Calculations on zinc blende carborundum with SCAN yield a C33 of 414 GPa, a C44 of 262 GPa and a C66 of 262 GPa. When SiC (F-43m) is measured, the C44 is 256 GPa (cubic).
With RPBE, we obtain for δ-MoN (space group P63mc) a total magnetic moment per atom of 0.00 μ_B/atom.
Calculations on BaIrO3 (space group Pm-3m) with r2SCANh yield a lattice constant a of 4.015 Å. Measurements on it find a = 4.101 Å (diffraction).
Calculations on calcite-type iron(II) carbonate with BLYP yield an atomic volume of 10.3 Å^3/atom. In experiments on FeCO3 (R-3c), the volume is 9.75 Å³/atom (diffraction).
Calculations on CsCl-type MgY with r2SCAN+D3 yield an orientation-averaged shear modulus G of 25.9 GPa, an aggregate Young's modulus of 65.2 GPa, an isotropic Poisson's ratio of 0.261, a C11 of 60.2 GPa, a C12 of 38.0 GPa and a C13 of 38.0 GPa. As measured, it has a shear modulus of 26.8 GPa (Voigt average from measured stiffnesses), a C11 of 53.3 GPa and a C12 of 36.4 GPa.
Calculations on rock salt europous oxide with revPBE+D3 yield a compression modulus of 100 GPa. In experiments on EuO (Fm-3m), the bulk modulus is 97 GPa (halite, 298 K, isothermal, K' fixed at 4).
Calculations on titanite-type CaSi2O5 (space group C2/c, no. 15) with PBE+D3 yield a ΔHf of -2.95 eV atom⁻¹. Measurements on CaSi2O5 (P-1) find a formation enthalpy of -2483 kJ/mol (by high-temperature oxide melt calorimetry).
With revPBE, we obtain for tetragonal dimanganese antimonide (space group P4/nmm, no. 129) a total magnetic moment per atom of 0.42 μ_B/atom. When it is measured, the saturation moment per atom is 0.633 μB.
Calculations on FeB-type HfSi (space group Pnma) with optB86b-vdW yield a lattice constant a of 6.873 Å, a lattice parameter b of 3.775 Å and a length of lattice vector c of 5.230 Å. Experiment gives it a = 6.889, b = 3.772, c = 5.223 Å (diffraction, on the paper's own axes).
Calculations on ilmenite-type magnesium titanium trioxide (structure relaxed at the r²SCAN level) with r2SCANh yield a calculated energy band gap of 4.98 eV. Measurements on MgTiO3 (R-3) find a band gap of 3.7 eV (298 K).
Calculations on hexagonal Laves phase zirconium dialuminide with RPBE yield a ΔHf of -0.53 eV atom⁻¹. Experimentally, ZrAl2 (P63/mmc) has a formation enthalpy of -162 kJ/mol, or -0.5597 eV/atom (Knudsen effusion).
With HSE06+D3, we obtain for FeTe2O5Br (space group P21/c, no. 14) (remark: D3 may have made this false) a ΔHf of -1.12 eV atom⁻¹.